DFT results

compound; space group; case; experiment; method; remark; result
ordered CaHf₀.₅Ti₀.₅O₃; P4/mbm, tetragonal; -; -; HSE; -; V/N 12.0 A^3/atom
cubic Mg₂Ge; -; -; -; SCAN; -; V/N 21.5 A^3/atom
Al3 Co1 Ir1 Ni1 Zr3; P-6, hexagonal; (0001) biaxial strain, ε = +1.2%; -; GGA-PBEsol; -; "average DOS within approximately ±0.2 eV of the Fermi level 0.519 states/eV per atom; average in-plane normal stress (+ tensile, − compressive) 1.701 GPa"
Hf1 O4 Si1; Cmmm, orthorhombic; -; Hf1 O4 Si1 (I41/amd): highest zone-centre phonon 1022 cm⁻¹ (powder, Raman spectroscopy); GGA-PBEsol; without LO-TO splitting; highest optical phonon frequency at Γ 853 1/cm